PBEsol run on ZnHgMg3Se5 in R3m finished: volume = 26 Å³ per atom
PBEsol run on LiLa2RuO6 in P21/c finished: volume = 12 Å³ per atom [observed: volume 12.20 Å³/atom (diffraction)]
BEEF-vdW run on Ba2HfTaO6 in P4/mmm, -1% biaxial strain in the (110) plane finished: volume = 14 Å³ per atom
PET-MAD-S 1.6 (machine-learned potential) run on Al7PAs6 in R3m, -1% biaxial strain in the (0001) plane finished: volume = 22 Å³ per atom
r²SCAN+rVV10 run on Ti6CO2 in P-31m finished: volume = 12 Å³ per atom
PBEsol run on V2MgO4 in Cmcm finished: volume = 9 Å³ per atom [observed: V2MgO4 (Fd-3m): volume 10.66 Å³/atom (diffraction)]
SevenNet-0 (machine-learned potential) run on Sn8PdNi in C222 finished: volume = 24 Å³ per atom
PET-OMat-S (machine-learned potential) run on Fe2MoVAs4 in Pm finished: volume = 15 Å³ per atom
HSE06 run on ScCsS2 in P6_3/mmc, at 2 GPa finished: volume = 25 Å³ per atom
LDA run on C3F6 in P-1, at 4 GPa finished: volume = 10 Å³ per atom
r²SCAN run on SnGaPt2 in Fdd2 finished: volume = 18 Å³ per atom
OFR2 run on Al3Cu2Pt in P4/mmm finished: volume = 13 Å³ per atom